Simulation summary

[r2SCAN] Cu2CdZrTe4 (Aem2): cell volume per atom = 30.3 Å3/atom
[HSE12] CsAuTeSe2 (C2/c): cell volume per atom = 37.4 Å3/atom
[HSE06+D3] C₂H₁₂F₆N₆Ti (#12): cell volume per atom = 9.6 Å3/atom
[OFR2] MnFeGe (#194), at a pressure of 3 GPa: cell volume per atom = 11.7 Å3/atom
[r2SCAN+rVV10] ReMo2Se4Te2 (P3m1): cell volume per atom = 23.1 Å3/atom
[MS0] FeAl (Pm-3m), +1% uniaxial strain along [110] (remark: doubtful: the cells may be in different spin or electronic states, so their differences needn't come from the stated change): cell volume per atom = 11.6 Å3/atom; vs experiment: unstrained FeAl (Pm-3m): volume = 12.32 Å³/atom (diffraction)
[PBEsol] HfNb₂P (#63), at a pressure of 5 GPa: cell volume per atom = 16.6 Å3/atom
[MACE-MPA-0 (machine-learned potential)] Ag4Hg5Al (P4/mmm): cell volume per atom = 20.4 Å3/atom
[PBEsol] CaAu₄Bi₂ (#166): cell volume per atom = 23.6 Å3/atom
[r2SCAN] MgCu2WN4 (I-42m): cell volume per atom = 12.0 Å3/atom
[PBEsol] MgScAu4Zn2 (R-3m), R-3m order with 100% unlike pairs: cell volume per atom = 16.6 Å3/atom
[r2SCAN] Ca₂FeO₃Cl (#129), (001)-plane biaxial strain: +1%: cell volume per atom = 14.5 Å3/atom; vs experiment: unstrained Ca2FeO3Cl (P4/nmm): volume = 14.44 Å³/atom (diffraction)
[vdW-DF2] AuGaS₂ (#122): cell volume per atom = 24.4 Å3/atom
[PET-OMat-S (machine-learned potential)] Zn5S2Se2Te (R3m): cell volume per atom = 19.2 Å3/atom
[PBEsol] ZrSi2 (Cmcm), at 20 GPa: cell volume per atom = 14.5 Å3/atom; vs experiment: ZrSi2 (Cmcm) at ambient pressure: volume = 16.71 Å³/atom (diffraction)
[PET-OMat-S (machine-learned potential)] AgSmSe2 (R-3m): cell volume per atom = 25.2 Å3/atom